First-principles data

BiHgRbBr₅Cl in P1, No. 1 was studied in DFT (PBEsol), where its formation energy from the elements equals -1.04 eV/atom. SnCa₂Se₂S in Imm2, No. 44 (+0.75% biaxial strain in the (001) plane) was studied in r2SCAN meta-GGA, where its total energy per atom referenced to zero strain equals 0.951 meV/atom and its half-trace of the in-plane stress tensor (compression negative) equals 0.784 GPa. K₂RbH₂F in I4/mmm, No. 139 was studied in optB88-vdW, where its calculated band gap equals 3.74 eV. Within N12, Lu2TaNbO8 in I-4 is found to have an average electron effective mass of 3.17 m_e. Within PET-OMat-S (machine-learned potential), In₆P₃SbAs₂ in C2/m, No. 12 (remark: doubtful: the cell and its end members may not have kept one structure) is found to have an In₂PSb–In₂PAs mixing energy (C2/m endmembers as reference) of 8.510 meV/atom. Ti₆SeO₅ in P6̄2m, No. 189 (-2% biaxial strain in the (10-10) plane) was studied in DFT (PBEsol), where its total energy per atom referenced to zero strain equals 12.32 meV/atom and its half-trace of the in-plane stress tensor (compression negative) equals -9.640 GPa. Au₂MgCa in P4/mmm, No. 123 was studied in r2SCAN+SOC, where its formation energy from the elements equals -0.71 eV/atom. Within DFT (PBEsol), zinc-blende Si₀.₅Ge₀.₅ in F4̄3m, No. 216 (+3.6% biaxial strain in the (111) plane) is found to have an atomic volume of 22.5 A^3/atom. Within SevenNet-l3i5 (machine-learned potential), ordered Ta₀.₅Nb₀.₅Mo in P4/mmm, No. 123 is found to have a frequency of the lowest Γ-point optical mode (negative values denote imaginary frequencies) of 101.2 1/cm. Mo6SnPt in Pm-3 was studied in optB88-vdW, where its atomic volume equals 16.3 A^3/atom. ordered Zn₀.₇₅Cd₀.₂₅S₀.₅Se₀.₅ in Cm, No. 8 was studied in GLLB-SC, where its harmonic average of the effective mass of holes over crystal directions equals 0.419 m_e. Within HSE06 hybrid DFT, Al₆CuRh in Fm3̄m, No. 225 is found to have a frequency of the lowest Γ-point optical mode (negative values denote imaginary frequencies) of 74.59 1/cm. MgNi₂FeN in P4/mmm, No. 123 was studied in DFT-LDA, where its average DOS within approximately ±0.4 eV of the Fermi level equals 0.920 states/eV per atom, its spin polarization P close to the Fermi level equals -9.32 % and its maximum atom-resolved spin moment equals 1.246 μ_B. MgGa2Se4 in P-42m was studied in PET-OMAD-S+D3(BJ) (machine-learned potential), where its frequency of the lowest Γ-point optical mode (negative values denote imaginary frequencies) equals 74.79 1/cm. Within PET-OMAD-S (machine-learned potential), Ca4In in I4/m is found to have an atomic volume of 35.7 A^3/atom. Within r2SCAN meta-GGA, scandium monogermanide (ScGe) in Cmcm, No. 63 (-0.8% biaxial strain in the (001) plane) is found to have a calculated band gap of 0.00 eV. VMoN in P3m1, No. 156 was studied in r2SCAN+SOC, where its atomic volume equals 11.4 A^3/atom. Within r2SCAN meta-GGA, GaNbZrC in P6₃mc, No. 186 is found to have a density of 7.084 g/cm³, a mean distance to the closest neighbouring atom of 2.384 angstrom, an a of 3.217 angstrom, a c-axis lattice parameter of 13.91 angstrom and an avg. NN distance at the Ga site (12 neighbors) of 3.056 angstrom. Mo₄HfSc in F4̄3m, No. 216 was studied in HSE06 hybrid DFT, where its calculated band gap equals 0.00 eV. Within rev-vdW-DF2, ZnCaRb₂F₆ in Fm3̄m, No. 225 is found to have an atomic volume of 16.0 A^3/atom. Zn₆S₅Te in Cm, No. 8 was studied in Stillinger-Weber (force field) (remark: without LO-TO splitting), where its highest phonon wavenumber at q = 0 (without LO–TO splitting) equals 456 1/cm. InNaS₂ in P3̄m1, No. 164 was studied in DFT (PBEsol) (remark: without LO-TO splitting), where its highest phonon wavenumber at q = 0 (without LO–TO splitting) equals 284 1/cm. In the lab, InNaS2 (rhombohedral layered, R-3m) shows a highest zone-centre phonon of 293 cm⁻¹ (film, 300 K, Raman). Within r2SCAN meta-GGA, GaZnTiIn in Pmmm, No. 47 is found to have an average DOS within approximately ±0.2 eV of the Fermi level of 0.288 states/eV per atom, a mean magnitude of the group velocity on the Fermi surface of 6.740 10⁵ m/s, an intraband plasma frequency ωp (isotropic average) of 4.912 eV and a directionally averaged resistivity–mean free path product of 15.74 10⁻¹⁶ Ω m². InNb₃ in Pm3̄n, No. 223 was studied in AM05, where its average DOS within approximately ±0.2 eV of the Fermi level equals 1.556 states/eV per atom.